Simulation summary

Calculations on a two-dimensional structure of monoclinic In3GaSe3S (space group Pm) (2 layers) with HSE06@PBE yield an electron affinity of 4.34 eV. Calculations on tetragonal LaZnSbO (space group P4/nmm) with PET-MAD-S 1.6 (machine-learned potential) yield a volume of 21.4 Å³ per atom. With PET-OMat-S+D3(BJ) (machine-learned potential), we obtain for scrutinyite (PbO2) a volume of 14.1 Å³ per atom. Measurements on it find a volume of 13.49 Å³/atom (diffraction). With DFT (LDA), we obtain for molybdenum replacing titanium (MoTi) in orthorhombic TiSi (space group Cmmm) (1 in 16) a density of states within about 0.4 eV of the Fermi level of 0.610 states/eV per atom.